Q: What does DFT (LDA) give for NbAs [No. 109] (biaxial ε∥ = +1%, (110) plane)?
A: The volume per atom is 17 A^3/atom.
In experiments on unstrained NbAs (I41md), the volume is 17.39 Å³/atom (diffraction).

Task: estimate the SevenNet-l3i5 (machine-learned potential) result for Au6HgSn [R-3m].
Answer: volume per atom 19 A^3/atom

Q: What does RPBE give for Cs2TlNiF6 [No. 225]?
A: The volume per atom is 20 A^3/atom.

Task: estimate the PET-OMat-S (machine-learned potential) result for Ba2SrTi3O9 [No. 99] (biaxial ε∥ = -2.4%, (001) plane).
Answer: volume per atom 13 A^3/atom

Task: estimate the DFT (r2SCAN) result for Cs2HgTe [No. 225].
Answer: volume per atom 46 A^3/atom

Task: estimate the DFT-PBE result for Ag7CuNi4Sn4 [No. 6] (biaxial ε∥ = +1%, (010) plane).
Answer: volume per atom 17 A^3/atom

Q: What does PET-OMat-S (machine-learned potential) give for RuCoSi4 [P4/mmm] (at 12 GPa)?
A: The volume per atom is 13 A^3/atom.

Task: estimate the MACE-MPA-0 (machine-learned potential) result for H2HgSnO4 [No. 26].
Answer: volume per atom 12 A^3/atom

Task: estimate the DFT-PBE result for LaLuCO [No. 160].
Answer: volume per atom 17 A^3/atom

Task: estimate the DFT-PBE result for ordered CoNiGe0.5Si1.5 [No. 6].
Answer: volume per atom 12 A^3/atom

Q: What does DFT (LDA) give for KTaO3 [No. 221]?
A: The volume per atom is 12 A^3/atom.
When it is measured, the volume is 12.69 Å³/atom (298 K, diffraction).

Task: estimate the PET-OMat-S (machine-learned potential) result for Li2HfMoO6 [No. 146] (biaxial ε∥ = +0.8%, (0001) plane).
Answer: volume per atom 12 A^3/atom